DFT results

1. MgZnO2 (R3m), Ag substituting for Zn (site 2 of 2), 1 in 8: DFT (r2SCAN) total magnetic moment per cell 1 Bohr magnetons, largest on-site spin moment 0.305 Bohr magnetons
2. (110)-oriented Ge1 O4 Si1 surface (C222_1), 5.1 Å film: vdW-DF2 IP 8.7 eV
3. 1T-tantalum disulphide: DFT (LDA) average volume per atom 18 Å^3/atom [experiment: TaS2 (Fmm2): volume = 35.06 Å³/atom (diffraction)]
4. C3 Ge1 Si4 (Pm), B_Si (next to 4 C), 1 in 16: DFT (PBEsol) a 5.388 angstrom, b-axis length 3.132 angstrom, cell length c 5.765 angstrom, ⟨dNN⟩ (dopant site, 4-fold coordination) 1.821 angstrom, relative change in volume per atom -2.301 %
5. Al2 As1 Ga2 P1 Sb2 (Pm): DFT (PBE) formation enthalpy -0.2 eV atom⁻¹
6. (100)-oriented t-hafnium dioxide surface, 3.6 Å film: DFT (PBE) electron affinity χ 2.1 eV [experiment: HfO2 (phase not stated): electron affinity = 2.5 eV]
7. Al1 As6 B2 Ga1 In2 (Cm): optB88-vdW formation energy referenced to the Cm phases of In2Ga3AlAs6 and In2B3AlAs6 -10.83 meV per atom
8. (100)-oriented Ag1 Cu1 Sn1 surface (I4/mmm), 6.2 Å film: DFT (r2SCAN) (remark: doubtful: the cells may differ in a second way, such as a distortion that only some of them made, so their differences needn't come from the stated change) vacuum work function 4.4 eV
9. (010)-oriented Ba2 La1 Nb1 O6 surface (C2/m), 6.1 Å film: PET-MAD-S 1.6+D3(BJ) (machine-learned potential) γ_surf 1.2 J/m^2
10. willemite-II trisilicon tetranitride (I-43d), Va_Si^{0}, 28-atom cell: DFT (PBE) average outward breathing displacement of the defect's nearest neighbours 0.128 angstrom, maximum host-atom displacement 0.158 angstrom
11. Fe2CoNi (P4/mmm), (110) surface, 8.2 Å film: DFT (PBE) average nearest-neighbor distance 2.406 angstrom, film thickness (nucleus to nucleus) 6.361 angstrom, shortest nearest-neighbor distance 2.381 angstrom
12. Hf1 N7 Ti2 Zr4 (Cm): DFT (r2SCAN) formation enthalpy -2.0 eV atom⁻¹
13. half-Heusler NiMnSb (F-43m), (110) surface, 10.3 Å film: DFT (PBEsol) vacuum work function 4.5 eV
14. KAuF4 (I4/mcm), O substituting for F, 1 in 16: revPBE (remark: doubtful: it includes the strain energy of another functional's geometry) energy of substitution 2.8 eV
15. (11-20)-oriented Cd3 Se4 Zn1 surface (P3m1), 10.5 Å film: DFT (LDA) (remark: doubtful: it includes the strain energy of another functional's geometry) γ_surf 0.4 J/m^2
16. (110)-oriented B2 iron rhodium surface (Pm-3m), 8.4 Å film: RPBE magnetic moment 2.1 μB per atom